Crystal	Space group	Case	Method	Remark	Highest Γ-point phonon frequency [cm⁻¹]	expt.
orthorhombic Rb3CuI2	Immm	+1% (001) biaxial strain	PBEsol	without LO-TO splitting	79	-
rhombohedral Ga3AlN3P	R3m	-	PBEsol	without LO-TO splitting	587	-
LiK2BiBr6	R-3	on the lattice of LiK2BiCl6	r²SCAN	without LO-TO splitting	306	-
Hf2V3Co	R-3m	-	HSEsol	without LO-TO splitting	342	-
tetragonal Cs2KZrOCl5	I4mm	-	SevenNet-l3i5 (machine-learned potential)	without LO-TO splitting	786	-
hexagonal NaAgF2	P63/mmc	-	PET-MAD-S 1.6 (machine-learned potential)	without LO-TO splitting	382	-
tetragonal NaHgPS4	I-4	-	LDA	without LO-TO splitting	550	-
cubic Nb3Ru	Fm-3m	under 15 GPa	PBEsol	without LO-TO splitting	254	-
Cu2InGaSe2S2	Fmm2	-1.5% uniaxial strain along [010]	PBEsol	without LO-TO splitting	325	-
InGaN2	R-3m	at 3 GPa	PBEsol	without LO-TO splitting	575	-
tetragonal TaIr	I41/amd	-	HISS	without LO-TO splitting	229	-
tetragonal C2HgN2	I-42d	under 0.5 GPa	PET-OMAD-S+D3(BJ) (machine-learned potential)	without LO-TO splitting	2233	C2HgN2 (I-42d) at ambient pressure: highest zone-centre phonon = 2194 cm⁻¹ (infrared spectroscopy)
tetragonal Rb2CdF4	I4/mmm	(001) biaxial strain, ε∥ = +1.6%, ε⊥ = 0	PBEsol	without LO-TO splitting	367	-
tetragonal Cs2MgPbS4	I-42m	-	PBEsol+D3	without LO-TO splitting	333	-
tetragonal TiAgAl2	P4mm	-	PET-OMat-S (machine-learned potential)	without LO-TO splitting	298	-
orthorhombic YNi	Cmcm	-	r²SCAN	without LO-TO splitting	183	-
tetragonal Pt4Rh6LiAu	I4/mmm	-	r²SCAN	without LO-TO splitting	365	-
TiMo3	Immm	-	r²SCAN	without LO-TO splitting	302	-
Tl3SbS3	Cm	on the lattice of In3SbS3	PBEsol	without LO-TO splitting	301	unstrained Tl3SbS3 (R3m): highest zone-centre phonon = 326 cm⁻¹ (powder, 77 K, infrared absorption)
SnSb2Te4	R-3m	+1.2% biaxial strain in the (0001) plane	rVV10	without LO-TO splitting	149	unstrained SnSb2Te4 (R-3m): highest zone-centre phonon = 160.9 cm⁻¹ (Raman scattering)
cubic AlSb	F-43m	+2.25% shear deformation between [110] and [001]	HSE06	without LO-TO splitting	322	unstrained AlSb (F-43m): highest zone-centre phonon = 319 cm⁻¹ (infrared reststrahlen reflectivity)
tetragonal HgPbS2	P-4m2	under 1 GPa	PBEsol	without LO-TO splitting	259	-
GeSeS	P2/m	-	rVV10	without LO-TO splitting	315	-
trigonal TiSnO	P3m1	fixed HfSnO cell	rVV10	without LO-TO splitting	344	-
monoclinic HfZrSnS6	Cm	-	r2SCAN+D3(BJ)	without LO-TO splitting	341	-
monoclinic Mg3NCl2I	Pm	-	MACE-MPA-0 (machine-learned potential)	without LO-TO splitting	588	-
trigonal Sc2O2S	P-3m1	-	r²SCAN	without LO-TO splitting	517	-
trigonal InGaTe2	P3m1	-1.2% (0001) biaxial strain	PET-OMat-S+D3(BJ) (machine-learned potential)	without LO-TO splitting	243	-
Zn2Mg2SeTe3	R3m	-	PBEsol	without LO-TO splitting	288	-
Rb2Sc2F4Br3Cl	I4mm	-	PBEsol	without LO-TO splitting	554	-
orthorhombic TaVPt6	Cmmm	-	HSE06	without LO-TO splitting	216	-
rutile-type ZrO2	-	+2% (001) biaxial strain	r²SCAN	without LO-TO splitting	744	unstrained ZrO2 (monoclinic, P21/c): highest zone-centre phonon = 757 cm⁻¹ (highest Raman-active mode, Raman spectroscopy)